Computed values

LDA run on orthorhombic TaNbN₂ (Imm2), (010) surface plane, 5.7 Å slab finished: work function = 4.89 eV
PBE run on tetragonal Ba₂TiMnSb₄ (I4̄m2), (100) surface plane, 11.1 Å slab (remark: doubtful) finished: work function = 3.70 eV
PBEsol run on rocksalt TiC, (001) surface plane, 8.6 Å slab finished: work function = 4.51 eV [lab value: work function 3.8 eV ((001) face, experiment quoted from Oshima et al.)]
PBE run on orthorhombic Pd₂GeSi (Pmc2₁), (010) surface plane, 18.8 Å slab finished: work function = 4.34 eV
PBE run on tetragonal TiNbO₄ (P4̄2₁m), (100) surface plane, 7.2 Å slab finished: work function = 4.53 eV
LDA run on orthorhombic NbWO₄ (Cmmm), (100) surface plane, 10.5 Å slab finished: work function = 4.83 eV
PBEsol run on rock-salt TiN (Fm-3m), (110) surface, 7.4 Å film finished: work function = 3.09 eV [lab value: TiN (Fm-3m): work function 3.74 eV (approximate value)]
rev-vdW-DF2 run on rhombohedral GeSb₂Se₄ (R3m), 2D sheet, N = 2 layers (remark: doubtful) finished: work function = 4.69 eV
PBE run on rhombohedral BaPb₃ (R3̄m), (0001) surface plane, 22.9 Å slab finished: work function = 2.77 eV
PBE+D3(BJ) run on CdI2-type PtSe₂, 2D sheet, N = 3 layers finished: work function = 4.70 eV
r2SCAN run on TiTaGe2Si2 (C2), (100) surface, 6.4 Å film finished: work function = 4.33 eV
rSCAN run on NbMoS₄, 2D sheet, -1% in-plane biaxial strain finished: work function = 6.21 eV
LDA run on TaW, film with its surfaces parallel to the (100) planes, ≈10 Å thick, Ta → Nb substitution at the outermost Ta sites finished: work function = 4.17 eV
PBE run on trigonal MnFeNi (P3m1), (112̄0) surface plane, 6.1 Å slab (remark: doubtful) finished: work function = 4.48 eV
PBE run on orthorhombic TiPtSi (Pnma), (001) surface plane, 14.8 Å slab finished: work function = 4.23 eV
PBE run on Ta2W2CN3 (P3m1), (11-20) surface, 7.3 Å film finished: work function = 4.20 eV
PBEsol run on yuanjiangite (AuSn), (101̄0) surface plane, 15.3 Å slab finished: work function = 4.26 eV
r2SCAN run on tetragonal WNi (P4/mmm), (110) surface plane, 7.5 Å slab finished: work function = 4.39 eV
r2SCAN+rVV10 run on monoclinic YCI (C2/m), 2D sheet, N = 2 layers finished: work function = 4.38 eV
PBEsol run on body-centered cubic W, (110) surface plane, 17.9 Å slab finished: work function = 4.93 eV [lab value: work function 5.3 eV (single crystal, (110) face, approximate consensus of macroscopic specimens)]
WC run on B20 PtAl (P213), (001) surface, 9.8 Å film finished: work function = 4.62 eV
r2SCAN run on rutile-type WO₂, (110) surface plane, 3.5 Å slab finished: work function = 5.74 eV [lab value: WO2 (P21/c): work function 4.95 eV]
PBE run on orthorhombic Li₂CuO₂ (Immm), (010) surface plane, 5.6 Å slab finished: work function = 3.45 eV
PBE run on monoclinic AgCuAl₂ (Cm), (010) surface plane, 4.4 Å slab finished: work function = 4.24 eV
PBE run on tetragonal WGe₂ (I4/mmm), (100) surface plane, 14.9 Å slab finished: work function = 4.73 eV
PBEsol run on Sr, film with its surfaces parallel to the (101̄0) planes, ≈7 Å thick, Sr → La substitution at the outermost Sr sites finished: work function = 2.62 eV
r2SCAN run on β-NiAs₂, (010) surface plane, 8.6 Å slab finished: work function = 5.02 eV
PBEsol run on L10 NiFe (P4/mmm), (110) surface, 10.5 Å film finished: work function = 4.73 eV
PBEsol run on rhombohedral Hf₂Ti₂C₃N (R3̄m), (112̄0) surface plane, 7.9 Å slab finished: work function = 3.73 eV
RPBE run on orthorhombic TiSi₂ (Immm), (010) surface plane, 15.4 Å slab finished: work function = 4.20 eV [lab value: TiSi2 (Fddd): work function 3.95 eV]
LDA run on AuCu3-type MgPd₃, (111) surface plane, 4.5 Å slab finished: work function = 5.01 eV
PBE+D3 run on monoclinic Si₃GeC₂ (Cc), (010) surface plane, 5.1 Å slab finished: work function = 4.96 eV